DFT results

r2SCAN gives fcc Ir (-2.25% uniaxial strain along [111]) a ρλ figure of merit for basal-plane transport of 3.655 10⁻¹⁶ Ω m², a (ρλ)_c of 3.848 10⁻¹⁶ Ω m², an E(ε) − E(0) of 15.06 meV atom⁻¹ and a uniaxial tensile stress (negative in compression) of -15.57 GPa. evGW0@r2SCAN gives AgCNS (space group Pnnm) a calculated energy band gap of 4.0 eV. Measurements on AgCNS (C2/c) find a band gap of 3.4 eV (powder, nanostructure, diffuse reflectance).